DFT results

compound & symmetry & case & theory & remark & result & experiment \\
\hline
CoH$_3$Zr & No. 63 & +3% biaxial strain in the (001) plane, other dimensions held & MACE-MPA-0 (machine-learned potential) & - & energy relative to the unstrained structure 15.10 meV/atom; direction-averaged in-plane stress σ$_{ip}$ (positive for tension) 9.443 GPa & - \\
Na2Ti2Sb2O & I4/mmm & -2.4% biaxial strain in the (001) plane & PBE & - & mean atomic volume 20.3 Å^3/atom & unstrained Na2Ti2Sb2O (I4/mmm): volume 20.40 Å³/atom (diffraction) \\
ordered Mg$_{0.25}$Cd$_{0.375}$Zn$_{0.375}$O & No. 156 & - & PBE0@PBE & - & theoretical VBM–CBM gap 2.39 eV & - \\
As$_4$Cd$_2$GaTa & No. 25 & - & LDA & - & mean atomic volume 24.9 Å^3/atom & - \\
AgAl & No. 156 & - & MACE-MPA-0 (machine-learned potential) & - & ΔH$_f$ -0.04 eV/atom & - \\
CdCl2-type Cl$_2$Ni & - & - & LDA & - & maximum spin magnetic moment on a single atom 1.345 μ_B & ordered moment 2.11 μB (for Ni) \\
Al$_5$AuW$_2$ & No. 123 & +1.5% biaxial strain in the (001) plane & PET-MAD-S 1.6 (machine-learned potential) & - & mean atomic volume 15.6 Å^3/atom & - \\
zinc blende TeZn & - & - & r2SCAN & without LO-TO splitting & maximum zone-center phonon frequency (no LO-TO splitting) 176 1/cm & highest zone-centre phonon 177 cm⁻¹ (zinc blende, single crystal, 300 K, off-resonance Raman) \\
KNaCr2Se4 & C2/m & spins alternating (001) planes & PBEsol & - & mean atomic volume 21.3 Å^3/atom & - \\
cubic Rb$_2$S & - & - & PBE & - & ΔH$_f$ -1.04 eV/atom & formation enthalpy -365 kJ/mol (298 K) \\
SbTeTh & No. 129 & - & r²SCAN+SOC & - & electronic density of states near the Fermi level (within about 0.2 eV) 0.413 states/eV per atom & - \\
BePbSSe & No. 160 & - & AM05 & doubtful: it relaxed to a cell whose proportions differ from the given one's by over 8%; without LO-TO splitting & maximum zone-center phonon frequency (no LO-TO splitting) 545 1/cm & - \\